Simulation summary

crystal; symmetry; system; measured; theory; remark; result
Nb (niobium); -; (110) face, 13.9 Å film; Nb (Im-3m): mean surface energy 2.1 J/m² (high temperature, printed temperature unit doubtful); SevenNet-l3i5 (machine-learned potential); -; surface energy 1.98 J m⁻²
YAgMg; P31m, No. 157; -; -; DFT (r2SCAN); -; near-Fermi-level density of states (DOS, window half-width ≈ 0.4 eV) 0.809 states/eV per atom
(010)-oriented Ga2GeSiO7 surface; Cm, No. 8; 4.1 Å film; -; HSE06@PBE; -; electron affinity 5.36 eV
GaSc5N6; P-6m2, No. 187; neutral N vacancy (VN) (site 4 of 4), 36-atom cell, from the pure elements; -; DFT (r2SCAN); -; ΔEf 2.83 eV
ordered Ba0.5Sr1.5In2O5; P1, No. 1; -; -; DFT (PBE); -; Ba2In2O5–Sr2In2O5 mixing energy (Ima2 endmembers as reference) 1.750 meV per atom
Si2GeO6; C2; -; -; PBE0@PBE; -; "theoretical widest DOS gap near the Fermi level EF 7.472 eV; theoretical energy gap between occupied and unoccupied states 7.472 eV"
(110)-oriented Fe2CoPd surface; P4/mmm, No. 123; 3.9 Å film; -; DFT (PBE); -; theoretical bandgap energy 0.00 eV
YScAl2N4; P1, No. 1; -; -; DFT (r2SCAN); doubtful; conduction-band effective mass 0.40 mₑ
(010)-oriented ThReB4 surface; Cmmm, No. 65; 14.3 Å film; -; PET-MAD-S 1.6 (machine-learned potential); -; surface energy 2.45 J m⁻²
(11-20)-oriented hexagonal-diamond germanium surface; -; 8.0 Å film, hydrogen-capped; -; DFT (r2SCAN); -; ionization potential 4.82 eV
PtNiTe2; R3m, No. 160; neutral Ni vacancy (VNi), 28-atom cell, from the pure elements; -; MACE-MPA-0 (machine-learned potential); doubtful: it includes the strain energy of another functional's geometry; ΔEf 0.35 eV
wurtzite GaN; P63mc; (10-10) surface, 11.0 Å film; electron affinity 4.06 eV ((10-10) face, scanning tunnelling spectroscopy in vacuum); DFT (PBE); -; electron affinity 3.85 eV
(010)-oriented TiNbGe2 surface; Cmmm, No. 65; 9.4 Å film; -; DFT (PBE); doubtful: it includes the strain energy of another functional's geometry; surface energy 1.06 J m⁻²
GaAlNAs; P3m1, No. 156; substitutional Sb impurity at the As site (SbAs), 1 in 9; -; LAK; -; near-Fermi-level density of states (DOS, window half-width ≈ 0.4 eV) 0.122 states/eV per atom
(11-20)-oriented hexagonal diamond silicon surface; -; 9.5 Å film, hydrogen-capped; -; PW91; -; electron affinity 3.47 eV
SnSi2Ge3; Cmc21, No. 36; -; -; DFT (PBE); -; compression modulus 63 GPa
Co2C; Pnnm; -; -; DFT-LDA; -; near-Fermi-level density of states (DOS, window half-width ≈ 0.2 eV) 0.935 states/eV per atom
TlBi2; P6/mmm; neutral Bi-on-Tl antisite, 36-atom cell, Bi-rich; -; PBE+D3(BJ); doubtful: it includes the strain energy of another functional's geometry; ΔEf 0.50 eV
(11-20)-oriented ordered PbS0.5Se0.5 surface; R-3m, No. 166; 8.6 Å film; -; DFT (PBE); -; "nearest-neighbor distance averaged over all atoms 2.793 angstrom; z_max − z_min of the slab's atomic positions 6.497 angstrom; min. internuclear distance 2.753 angstrom"
LiSb; P4/mmm, No. 123; -; -; DFT (PBEsol); doubtful; near-Fermi-level density of states (DOS, window half-width ≈ 0.4 eV) 0.337 states/eV per atom
GaTe (gallium telluride); -; freestanding sheet; -; hybrid DFT (HSE06); -; ionization potential 5.39 eV
ordered ReS1.5Se0.5; Pm, No. 6; -; -; PBE+D3(BJ); -; "cell length a 5.765 angstrom; lattice parameter b 3.047 angstrom; c 6.371 angstrom"
NaLiTaNbO6; R3; -; -; DFT (PBE); -; compression modulus 89 GPa
(11-20)-oriented In3NPAs surface; P3m1, No. 156; 6.0 Å film; -; PET-MAD-S 1.6 (machine-learned potential); -; surface energy 0.59 J m⁻²
ordered Hf0.25Zr0.5Ti0.25S2; Amm2, No. 38; freestanding sheet, 2 layers; -; DFT-LDA; doubtful; ionization potential 6.35 eV
diaspore (HAlO2); Pnma, No. 62; -; -; hybrid DFT (HSE06); -; theoretical min. direct gap 7.380 eV
AuLaO2; P63/mmc, No. 194; substitutional Hg impurity at the La site (HgLa), 1 in 8; -; DFT (PBEsol); -; largest local spin magnetic moment μ_spin 0.073 μB
NbWS4; -; Ta substituting for Nb in a sheet, 1 in 6; -; GFN1-xTB (tight binding); -; near-Fermi-level density of states (DOS, window half-width ≈ 0.4 eV) 0.541 states/eV per atom
(100)-oriented Fe3Ni2 surface; C2/m, No. 12; 11.3 Å film; -; DFT (PBEsol); -; "near-Fermi-level density of states (DOS, window half-width ≈ 0.2 eV) 1.028 states/eV per atom; largest local spin magnetic moment μ_spin 2.603 μB"
ordered Si0.5Sn0.25Ge0.25; P-4m2, No. 115; -; -; GFN1-xTB (tight binding); -; volume per atom 24.9 A^3/atom
Pb2SnSe3; I4/mmm, No. 139; -; -; MACE-MPA-0 (machine-learned potential); -; formation energy from the elements -0.53 eV atom⁻¹
ZrNbCN; P4/mmm; (110) surface, 4.6 Å film; -; DFT (PBE); -; workfunction 2.82 eV